First-principles data

crystal; symmetry; system; method; remark; result; observed
ZrNF; F-43m; -; HSE06; -; computed minimum direct band gap 5.300 eV; -
Sn2Ge2Se3S; -; sheet; PBE0@PBE; doubtful; electron affinity 3.4 eV; -
monoclinic Pt3Pd2; #12; -; PBEsol; -; average DOS within approximately ±0.2 eV of the Fermi level 1.826 states/eV per atom; -
Rb2LiInCl6; R-3m; -; vdW-DF; -; computed bandgap 2.8 eV; -
(1 0 0) orthorhombic CsO3Cl surface; #31; 6.6 Å film; PBE; -; electron affinity 1.1 eV; -
(11-20) rhombohedral TiNbRu4Al2 surface; #166; 6.4 Å film; PBEsol; -; computed bandgap 0.0 eV; -
ZrTiSi4; Amm2; neutral Si vacancy (site 2 of 4), 30-atom cell, from the pure elements; rev-vdW-DF2; doubtful: it includes the strain energy of another functional's geometry; energy of formation 1.3 eV; -
(0 1 0) orthorhombic ordered Hf0.5Ti0.5O2 surface; #18; 5.1 Å film; rVV10; -; electron affinity 4.0 eV; -
trigonal TiSnS3Se; #156; -; optB86b-vdW; -; computed gap between the highest occupied and lowest unoccupied levels 0.039 eV; -
zincblende indium phosphide; #216; -; PBE; -; average volume per atom 26 Å3/atom; volume = 25.03 Å³/atom (diffraction)
(0 1 0) monoclinic ordered Sn0.5Ge0.5Te surface; #8; 8.6 Å film; LAK; -; ionization potential (IP) 4.4 eV; -
tetragonal scandium monoselenide (ScSe); #139; Br on the Se site (BrSe), under -1.6% of biaxial strain in the (001) plane, 1 in 16; PET-OMat-S (machine-learned potential); -; substitution energy 1.5 eV; -
monoclinic ordered In0.2Ga0.4Al0.4P0.2As0.8; #8; -; PET-OMAD-S (machine-learned potential); -; E_form -0.3 eV atom⁻¹; -
In2Ga2P3As; Amm2; -; LDA; -; electron effective mass m* 0.05 m₀; -
monoclinic Sb3GaSe2Te4; #8; nanosheet, 1 layer; PBEsol; doubtful; ionization potential (IP) 4.7 eV; -
cubic nickel (Ni); #225; (1 1 1) slab, 6.0 Å film; PET-OMat-S (machine-learned potential); -; specific surface energy 2.1 J/m2; Ni (Fm-3m): mean surface energy = 2.385 J/m² (high temperature, printed temperature unit doubtful)
(1 1 0) monoclinic indium germanate surface; -; 16.0 Å film; LDA; -; ionization potential (IP) 7.5 eV; -
orthorhombic Sc2ZrAs2Se2; #47; neutral Se vacancy (VSe) (next to 2 Sc and 2 Zr), 28-atom cell, from the pure elements; LDA; -; energy of formation 2.9 eV; -
monoclinic ordered Hf0.25Zr0.5Ti0.25SO; #5; -; WC; doubtful: the cell and its end members may not have kept one structure; formation energy referenced to the C222 phases of HfZr2TiO8 and HfZr2TiS8 194.3 meV atom⁻¹; -
(10-10) hexagonal LiC6 surface; #191; 14.9 Å film; optB88-vdW; doubtful: it includes the strain energy of another functional's geometry; specific surface energy 3.9 J/m2; -
AgCuIn4; I422; (100) surface, 10.2 Å film; r2SCAN; -; specific surface energy 0.6 J/m2; -
orthorhombic ordered Ba0.5Sr0.5HfO3; #65; -; LDA; -; electron effective mass m* 0.48 m₀; -
Ge3Si3N8; P-6; C substituting for N (next to 3 Si), 1 in 16; MACE-MPA-0 (machine-learned potential); -; substitution energy 2.8 eV; -
(0 1 0) monoclinic BaSeS surface; #9; 7.4 Å film; HSE06@PBE; -; computed minimum direct band gap 2.024 eV; -